DFT results

We ran PW91 on RhCo in No. 221 (remark: not the ground state; doubtful: it includes the strain energy of another functional's geometry) and found that its E − E(Cmmm) is -36.88 meV atom⁻¹. When Li4Zr2SiGeO10 in P-4m2 is calculated with PBE, the CBM effective mass is 1.07 mₑ. We ran PBEsol on rutile-type RuO2 and found that its ρ0 × λ (∥ c) is 11.13 10⁻¹⁶ Ω m². Experiment gives CaF2 (Fm-3m) a volume of 13.59 Å³/atom (diffraction). When CaF2 in No. 225 is calculated with revPBE, the V/N is 15 Å³ per atom. When SnSi2CGe2 in No. 156 is calculated with PET-MAD-S 1.6+D3(BJ) (machine-learned potential), the lowest optical phonon frequency at Γ (imaginary shown as negative) is 70.36 cm⁻¹. Experiment gives SnO2 (P42/mnm) a band gap of 3.6 eV (300 K, optical). When SnO2 in No. 152 is calculated with rSCAN, the theoretical minimum direct band gap is 2.331 eV. We ran RPBE on LiAgF2 in No. 166 (-2% axial strain in the [1-100] direction) and found that its theoretical minimum direct band gap is 2.954 eV. When Li2CaGeO4 in No. 121 (biaxial ε∥ = -1%, (001) plane) is calculated with PBEsol, the strain energy is 1.229 meV atom⁻¹ and the average in-plane stress (tensile positive) is -1.680 GPa. We ran PBEsol on ferroelectric LiNbO3 (-2% axial strain in the [1-100] direction) and found that its hole effective mass (harmonic mean over directions) is 1.817 mₑ, its strain energy is 2.306 meV atom⁻¹ and its σ (uniaxial, tension positive) is -3.536 GPa. We ran GFN1-xTB (tight binding) on a 2D form of MoSe2 (strained +0.75% along both in-plane axes) and found that its theoretical electronic band gap is 1.2 eV. When PbSi3C in No. 12 (at p = 2 GPa) is calculated with rev-vdW-DF2, the average DOS within approximately ±0.2 eV of the Fermi level is 0.214 states/eV per atom. We ran PET-OMat-S (machine-learned potential) on Ta2Nb2TiWN6 in No. 174 (remark: without LO-TO splitting) and found that its ω_max(Γ) is 663 cm⁻¹. We ran PBEsol on FeSi-type RuSi and found that its V/N is 13 Å³ per atom. We ran PBEsol on LuScTa2O8 in No. 3 (biaxial ε∥ = -0.75%, (001) plane) and found that its strain energy is 1.362 meV atom⁻¹ and its average in-plane stress (tensile positive) is -2.182 GPa. We ran PET-OMat-S (machine-learned potential) on ordered ZnS0.5Te0.5 in No. 160 and found that its lowest optical phonon frequency at Γ (imaginary shown as negative) is 45.33 cm⁻¹. Experiment gives unstrained BN (P63/mmc) a volume of 9.04 Å³/atom (diffraction). We ran rVV10 on BN in No. 194 (biaxial ε∥ = +3.6%, (0001) plane) and found that its V/N is 10 Å³ per atom.